* NaHf2(AsO4)3 [R-3c, #167], Nb_Hf, at the defect's most favorable μ limit: r2SCAN with HSE06 band edges defect formation enthalpy with the Fermi energy at midgap 0.36 eV
* NbAgAu [P4/nmm, #129], 197Au Mössbauer parameters: r2SCAN Au quadrupole splitting -0.68 mm/s, EFG tensor eigenvalue Vzz for Au -6.39 ×10²¹ V/m², electric field gradient asymmetry η at the gold nucleus 0.00
* Fe7Ni2 [P-3m1]: r2SCAN with spin–orbit coupling MAE/V 0.11 MJ/m³, E_MAE 0.0077 meV per magnetic atom, μ₀H_K 0.11 T, magnetic hardness parameter √(K/(μ₀M_s²)) 0.15, theoretical (BH)_max 203 kJ/m³
* BiOBr/In2Se3-tet bilayer: r2SCAN+rVV10 potential step due to the interface dipole -0.033 eV
* OsHCl6 [P-1]: r2SCAN with spin–orbit coupling MAE/V 0.23 MJ/m³, E_MAE 0.26 meV per magnetic atom
* junction between Si0.59375Ge0.28125Sn0.125 and Ge on Ge(001): HSE06 with spin–orbit coupling (remark: the electron barrier from the first layer into the second missed its lab check) conduction band offset Ec(Ge) − Ec(Si0.59375Ge0.28125Sn0.125) 0.187 eV
* CuAlBr4 (copper(I) tetrabromoaluminate) [P-42c, #112]: GW (G₀W₀@r2SCAN) calculated band-gap energy 4.75 eV; vs measured: optical gap = 4.39 eV (powder, diffuse reflectance onset)
* double perovskite calcium magnesium tungstate, Li_Mg, at the defect's most favorable μ limit: r2SCAN with HSE06 band edges defect formation enthalpy with the Fermi energy at midgap 0.35 eV
* MgAlF6 [Fm-3m, #225]: r2SCAN real part of the dielectric function at 633 nm 1.0, optical dielectric constant (imaginary part, 633 nm) 0.25
* Au3GeBi2 [Imm2]: r2SCAN EFG tensor eigenvalue Vzz for Ge -0.91 ×10²¹ V/m²
* AuTe2I [Pmma, #51], 197Au Mössbauer parameters: r2SCAN+rVV10 Au quadrupole splitting 1.94 mm/s, EFG tensor eigenvalue Vzz for Au 17.9 ×10²¹ V/m², electric field gradient asymmetry η at the gold nucleus 0.32
* α-YDS [P-1, #2], electron carriers: HSE06 with spin–orbit coupling Seebeck coefficient at room temperature and a carrier concentration of 1e+21 cm⁻³ -5 uV/K
* Hg2(H4TeO6)(H6TeO6)·2H2O [P-1]: r2SCAN+rVV10 EFG tensor eigenvalue Vzz for Hg -55.4 ×10²¹ V/m², electric field gradient asymmetry η at the mercury nucleus 0.28, Hg NQCC (absolute value) 518 MHz, highest nuclear quadrupole resonance frequency of mercury 263 MHz
* LaV2O6(IO3) [Pbcm, #57], Mo_V, 4d position, fractional coordinates 0.18, 0.77, 0.25, host decomposition products as atomic reservoirs: r2SCAN with HSE06 band edges (remark: further charges may be stable) defect formation energy at the valence band maximum (q = +1) -1.66 eV, defect formation energy at the valence band maximum (q = 0) 1.50 eV
* Na4VSe4 [P42/nmc, #137]: r2SCAN with spin–orbit coupling Se orbital magnetic moment (spin quantization axis along c) 0.003 Bohr magnetons, selenium orbital moment m_orb for S ∥ a 0.002 Bohr magnetons
* ZnAl2Se4 (zinc aluminum selenide) [Fd-3m, #227], electron carriers: HSE06 with spin–orbit coupling Seebeck coefficient at 900 K and a carrier concentration of 1e+18 cm⁻³ -618 uV/K, Seebeck coefficient at 900 K and a carrier concentration of 1e+19 cm⁻³ -421 uV/K, Seebeck coefficient at 900 K and a carrier concentration of 1e+20 cm⁻³ -232 uV/K, Seebeck coefficient at 900 K and a carrier concentration of 1e+21 cm⁻³ -82 uV/K
* film of CuTe on ZnO(000-1): r2SCAN interface energy E_int 0.81 J m⁻²
* Li4SeO5 [C2/c, #15], Ca_Li, Wyckoff site 8f, x = 0.11, y = 0.17, z = 0.44, optimal growth conditions for forming this defect: r2SCAN with HSE06 band edges (remark: further charges may be stable) defect formation energy at the valence band maximum (q = +1) -0.78 eV
* zabuyelite (lithium carbonate), absolute temperature 300 K: r2SCAN median phonon MFP for thermal transport 27 nm, median lifetime of the phonons responsible for heat conduction 6.7 ps
* Sr2Pt4AgIn3 [P-4m2, #115]: r2SCAN EFG tensor eigenvalue Vzz for Ag 0.31 ×10²¹ V/m²
* VMnNiPt [Pmmm, #47]: r2SCAN EFG tensor eigenvalue Vzz for Pt -5.29 ×10²¹ V/m², electric field gradient asymmetry η at the platinum nucleus 0.81
* Sc3Au2Sn [Cmmm, #65]: r2SCAN EFG tensor eigenvalue Vzz for Au -4.05 ×10²¹ V/m², electric field gradient asymmetry η at the gold nucleus 0.63, Au NQCC (absolute value) 53.5 MHz, highest nuclear quadrupole resonance frequency of gold 28.5 MHz
* Pd2IrTe6 [C2/m]: r2SCAN+rVV10 Ir NQCC (absolute value) 265 MHz, highest nuclear quadrupole resonance frequency of iridium 133 MHz
* Au2(SeO3)2(SeO4) [Cmc21, #36], Vac_O, Wyckoff 4a, (x, y, z) = (0, 0.29, 0.81), μi fixed by the compound's decomposition products: r2SCAN+rVV10 with HSE06 band edges (remark: further charges may be stable) defect formation enthalpy with the Fermi energy at midgap 0.42 eV